DFT results

[MN15-L] tetragonal Zr2FeIr (P4/mmm, #123): magnetic moment = 0.21 μB/atom
[WC] tetragonal Fe3GaAl2 (P4/mmm, #123) (remark: doubtful): magnetic moment = 0.35 μB/atom
[r²SCAN] tetragonal Mn3Fe3PtPd (P4mm, #99), fixed Mn3Fe3PtNi cell: magnetic moment = 2.61 μB/atom
[LDA] monoclinic VPtSe2Te2 (Cm, #8), magnetic ordering: UUD: magnetic moment = 0.04 μB/atom
[LDA] MnN2Se2 (P-3m1): magnetic moment = 0.53 μB/atom
[HSEsol] tetragonal V2ZrCo3 (P4/mmm, #123): magnetic moment = 0.82 μB/atom
[r²SCAN] cubic InNi7O12 (Im-3, #204): magnetic moment = 0.33 μB/atom
[rVV10] C14H16Cu2N8S4 (P-1), at 0.5 GPa: magnetic moment = 0.05 μB/atom
[HSE] tetragonal Ti4CrN4 (I4/m, #87): magnetic moment = 0.24 μB/atom
[BEEF-vdW] trigonal BaScRhO6 (P-31c, #163), ε_biax = -3% in the (0001) plane: magnetic moment = 0.22 μB/atom
[GGA-PBEsol] L12 PtCo3, ε_biax = -1.6% in the (110) plane: magnetic moment = 1.36 μB/atom
[HSE] USbTe (P4/nmm): magnetic moment = 0.94 μB/atom; vs expt.: saturation moment per atom = 0.6433 μB (2 K, vibrating-sample magnetometry)
[GGA-PBEsol] tetragonal ScVNO (P4/mmm, #123), fixed LuVNO cell: magnetic moment = 0.00 μB/atom
[HSE] MgCdCo2Ni2In2 (P-4m2), at 4 GPa: magnetic moment = 0.42 μB/atom
[HSE] Mn2GeSn (P4/mmm) (remark: not the ground state): magnetic moment = 1.63 μB/atom
[BLYP+U] rhombohedral MnAl2TiO6 (R3, #146) (remark: not the ground state): magnetic moment = 0.50 μB/atom
[r²SCAN] monoclinic FeAsO4 (C2, #5): magnetic moment = 0.00 μB/atom
[r²SCAN] inverse Heusler Fe2CoGe, +2% uniaxial strain parallel to [001]: magnetic moment = 1.46 μB/atom; vs expt.: unstrained Fe2CoGe (F-43m): saturation moment per atom = 1.25 μB (polycrystal, 5 K, SQUID magnetometry at 5 T)
[rVV10] tetragonal C12H36Br2P4Tc (I-42m, #121), under 2 GPa: magnetic moment = 0.02 μB/atom
[r²SCAN] CaCu5-type LaNi5 (P6/mmm, #191): magnetic moment = 0.27 μB/atom
[LDA] orthorhombic UAs2 (Pnma, #62), ε_biax = +3.6% in the (100) plane: magnetic moment = 0.66 μB/atom
[GGA-PBEsol] tetragonal TiMnCo6 (P4/mmm, #123), ε_biax = +0.5% in the (001) plane: magnetic moment = 0.02 μB/atom
[HSE] tetragonal NiCo6Ag (P4/mmm, #123), under 9 GPa: magnetic moment = 1.56 μB/atom
[GGA-PBEsol] rhombohedral Co4Ag3 (R-3m, #166), -0.75% uniaxial strain parallel to [11-20]: magnetic moment = 0.96 μB/atom
[SCAN] monoclinic KFeSe2 (C2/c, #15): magnetic moment = 0.00 μB/atom
[MS1] monoclinic Ba2MnB2O6 (C2/m, #12), collinear AFM, moments changing sign from one (110) plane to the next: magnetic moment = 0.00 μB/atom
[SOGGA] hexagonal Fe3As (P6_3/mmc, #194), 120° spin structure: magnetic moment = 0.00 μB/atom
[vdW-DF2] orthorhombic FeCo4Pt6Zn (Pmm2, #25): magnetic moment = 0.95 μB/atom
[rVV10] monoclinic MnGeSe4 (C2/m, #12): magnetic moment = 0.42 μB/atom
[GGA-PBEsol] tetragonal ZrNbMn2 (I4_1/amd, #141), collinear AFM, moments changing sign from one (001) plane to the next: magnetic moment = 0.00 μB/atom
[r²SCAN] tetragonal FePt2Ag (P4/mmm, #123): magnetic moment = 1.00 μB/atom
[GGA-PBEsol] cubic Ni7Si (Fm-3m, #225), -2.4% uniaxial strain parallel to [111]: magnetic moment = 0.31 μB/atom